{"formula": "orthorhombic tridymite (SiO2)", "sg": "C2221", "xc": "r2SCAN", "calculated band gap Eg [eV]": 6.1, "expt.": "SiO2 (phase not stated): band gap = 9.0 eV (300 K)"}
{"formula": "TiO2", "sg": "P6222", "xc": "r2SCAN", "effective mass of electrons [m0]": 1.21, "expt.": "TiO2 (anatase, I41/amd): electron mass = 1 m_e (single crystal)"}
{"formula": "Sc-Ag-Sn compound Sc2Ag2Sn", "sg": "P4/mbm", "xc": "PBE", "DOS within ~0.2 eV of EF [states/eV per atom]": 0.534}
{"formula": "cesium titanium chloride Cs2TiCl6", "sg": "Fm-3m", "case": "4.5 GPa", "xc": "PBE", "calculated minimum direct band gap [eV]": 2.196}
{"formula": "Ni-Fe compound Ni3Fe", "sg": "Fm-3m", "xc": "BLYP", "remark": "doubtful: it includes the strain energy of another functional's geometry", "E_f [eV atom⁻¹]": 0.0}
{"formula": "lithium cobalt chloride Li2CoCl4", "sg": "Cmmm", "xc": "LDA (VWN)+U", "magnetic moment per atom [μ_B/atom]": 0.4, "expt.": "saturation moment per atom = 0.34 μB (powder, in a saturating field, 2.5 K, SQUID magnetisation at 70 kOe)"}
{"formula": "ordered Mg0.25Cd0.25Zn0.5O", "sg": "R3m", "xc": "PBE+D3", "remark": "doubtful: it includes the strain energy of another functional's geometry", "E_f [eV atom⁻¹]": -1.7}
{"formula": "wurtzite CdSe", "sg": "P6_3mc", "case": "6 GPa", "xc": "PBE", "harmonic mean of the directional hole effective masses [m0]": 0.220, "expt.": "CdSe (P63mc) at ambient pressure: hole mass = 0.6 m_e (density-of-states)"}
{"formula": "Rb2Cu2Ti2PN3", "sg": "Fmm2", "xc": "SCAN", "calculated band gap Eg [eV]": 0.7}
{"formula": "indium scandium nitride InSc2N3", "sg": "P-3m1", "case": "biaxial ε∥ = -0.8%, (0001) plane", "xc": "SevenNet-0 (machine-learned potential)", "E(ε) − E(0) [meV atom⁻¹]": 1.694, "⟨σ∥⟩ (tension positive) [GPa]": -2.873}
{"formula": "KLaRu2O6", "sg": "I-42m", "case": "-0.75% biaxial strain in the (001) plane", "xc": "LAK", "DOS within ~0.2 eV of EF [states/eV per atom]": 0.271, "spin polarization ratio near the Fermi energy [%]": -87.84, "largest atomic spin magnetic moment [μB]": 1.429}
{"formula": "ordered Sn0.125Si0.375Ge0.5", "sg": "P-43m", "case": "biaxial ε∥ = +2%, (001) plane", "xc": "PBE", "E(ε) − E(0) [meV atom⁻¹]": 7.028, "⟨σ∥⟩ (tension positive) [GPa]": 2.208}